Computed values

Calculations on CsRbAs$_{2}$F$_{8}$ in C2 with GGA-PBEsol yield a mean high-frequency relative permittivity of 2.212 and a long-wavelength refractive index n$_{∞}$ averaged over polarisation directions of 1.487.

With GGA-PBEsol, we obtain for RbKBaSrCl$_{6}$ in R3 a static dielectric constant ε$_{0}$ of 5.9.

Calculations on V$_{6}$GeSn$_{5}$ in P3m1 with PBEsol+SOC (remark: doubtful) yield a calculated E$_{g}$ of 0.00 eV.

Calculations on Mn8SeTe7 in P3m1 with rVV10 (remark: not the ground state) yield a density of electronic states g(E) within roughly 0.4 eV on either side of the Fermi level of 0.868 states/eV per atom, a spin polarisation in the vicinity of the Fermi level of -77.08 % and a maximum site-projected spin moment of 4.368 μB.

Calculations on NaAgIn$_{2}$S$_{4}$ in I$\bar{4}$ with HSE yield an atomic volume of 25.8 Å³ per atom.

With GGA-PBEsol, we obtain for YbPdCu4 in F-43m (remark: without LO-TO splitting) a maximum zone-center phonon frequency (no LO-TO splitting) of 311 cm⁻¹.

Calculations on AlPS4 in I-4 with PBEsol+D3 yield an electron effective mass of 0.81 m0.

With HSE, we obtain for Ba$_{2}$BiNbO$_{6}$ in C2/m a calculated E$_{g}$ of 3.11 eV. Experimentally, Ba2BiNbO6 (double perovskite, R-3) has a band gap of 2.8 eV (film, 300 K, UV-vis-NIR absorption).

Calculations on HfSnSe$_{2}$Te$_{2}$ in P$\bar{3}$m1 (uniaxial strain ∥ [0001]: -1.2%) with rVV10 yield a lowest zone-centre optic mode frequency (negative when imaginary) of 23.64 cm⁻¹.

Calculations on ScNiGe in P63mc with GGA-PBEsol yield an incompressibility of 129 GPa.

With HSE, we obtain for SnPbTi$_{2}$O$_{6}$ in I4mm (remark: doubtful: it includes the strain energy of another functional's geometry) a formation energy referenced to the P4mm phases of PbTiO$_{3}$ and SnTiO$_{3}$ of -4.822 meV per atom.

Calculations on HfGeO4 in I41/amd with SevenNet-l3i5 (machine-learned potential) yield an E$_{f}$ of -2.60 eV per atom.

Calculations on ScTeH in P-6m2 with HSE yield an E$_{f}$ of -1.08 eV per atom.

With rVV10+U, we obtain for Zn$_{4}$Se$_{2}$STe in Pm a hole effective mass (harmonic mean over directions) of 0.237 m0.

Calculations on MgFeNi2C in P4/mmm with GGA-PBEsol yield an elastic constant C$_{13}$ of 92.13 GPa, an elastic constant C$_{33}$ of 444.9 GPa, an elastic constant C$_{44}$ of 99.26 GPa, a maximum site-projected spin moment of 0.351 μB, a Poisson's ratio (Hill) of 0.278 and a v$_{L}$ (polycrystal) of 7.126 km s⁻¹.

Calculations on BaPd2Al in P63/mmc with r²SCAN yield an atomic volume of 23.9 Å³ per atom.

Calculations on ordered ZnS$_{0.5}$Se$_{0.5}$ in R3m with PBEsol on HSE06 bands+SOC yield a hole mobility perpendicular to the c axis at 300 K of 107.9 cm2/V·s, a hole mobility along the c axis at 300 K of 26.56 cm2/V·s, a ⟨μ$_{h}$⟩ in the strained plane (300 K) of 107.9 cm2/V·s and a μ$_{h}$ (300 K, perpendicular to the strained plane) of 26.56 cm2/V·s.

Calculations on SiS in Cmc21 (+3% biaxial strain in the (010) plane, other dimensions held) with r2SCAN+D3(BJ) yield a strain energy E$_{s}$ of 16.63 meV per atom and an avg. in-plane stress (+ = tension) of 3.873 GPa.

Calculations on Sc$_{2}$VC$_{2}$ in C2/c with GGA-PBEsol yield a calculated E$_{g}$ of 0.00 eV.

Calculations on CdB$_{2}$GeO$_{6}$ in R$\bar{3}$ with r²SCAN yield a unit-cell parameter a of 4.696 angstrom, a lattice parameter c of 15.23 angstrom, a theoretical density of 5.185 g cm⁻³ and an average nearest-neighbor distance of 1.521 angstrom.

With GGA-PBEsol, we obtain for GdCo$_{2}$Si$_{2}$ in I4/mmm a density of electronic states g(E) within roughly 0.4 eV on either side of the Fermi level of 0.616 states/eV per atom, a highest Gamma-point phonon wavenumber of the calculated cell of 402.7 cm⁻¹ and a maximum site-projected spin moment of 7.029 μB.

With r2SCAN+rVV10, we obtain for Ca$_{4}$SnN$_{4}$ in P$\bar{1}$ an atomic volume of 16.5 Å³ per atom.

With vdW-DF2, we obtain for TaAs in I41md (+1.5% shear strain between [001] and [110]) (remark: without LO-TO splitting) a maximum zone-center phonon frequency (no LO-TO splitting) of 234 cm⁻¹. As measured, unstrained TaAs (non-centrosymmetric body-centred tetragonal, I41md) has a highest zone-centre phonon of 260.9 cm⁻¹ (single crystal, 300 K, polarized Raman scattering).

Calculations on CoPt$_{8}$ in I4/mmm with EAM (force field) yield a G$_{VRH}$ of 73.62 GPa, an isotropic Young's modulus in the Voigt–Reuss–Hill (VRH) scheme of 203.5 GPa, an elastic constant C$_{11}$ of 394.3 GPa, an elastic constant C$_{12}$ of 213.9 GPa, an elastic constant C$_{13}$ of 253.5 GPa and an elastic constant C$_{33}$ of 360.6 GPa.

With GFN1-xTB (tight binding), we obtain for In$_{6}$NP$_{2}$As$_{3}$ in P3m1 (biaxially strained by +1% in the (0001) plane) an atomic volume of 25.7 Å³ per atom.

Calculations on ScZrGa in I4mm with GGA-PBEsol yield an incompressibility of 93 GPa.

With GGA-PBEsol, we obtain for WCu in P$\bar{1}$ an electron-phonon coupling parameter of 0.491 and an electronic MFP λ$_{e}$ (T = 300 K) of 5.191 nm.

Calculations on TaW in P21/m with EAM (force field) yield an atomic volume of 16.8 Å³ per atom.

Calculations on SrCaBr2 in R-3m with GGA-PBEsol yield an atomic volume of 37.9 Å³ per atom.

With DFT-LDA, we obtain for MgIr$_{2}$Ga in P4/mmm (biaxially strained by +1.5% in the (100) plane) a density of electronic states g(E) within roughly 0.2 eV on either side of the Fermi level of 0.305 states/eV per atom, an average band velocity magnitude at E$_{F}$ of 8.038 10⁵ m/s, a strain energy E$_{s}$ of 7.704 meV per atom and an avg. in-plane stress (+ = tension) of 5.769 GPa.

Calculations on Al$_{2}$NP in Pmn2$_{1}$ (at 6 GPa) with r²SCAN yield a longest Al bond length in the first coordination shell of 1.981 angstrom and a volumetric strain of -4.390 %.

With MACE-MPA-0 (machine-learned potential), we obtain for TiZrCu2 in P4mm (on the lattice of HfZrCu2) a lowest zone-centre optic mode frequency (negative when imaginary) of 121.2 cm⁻¹.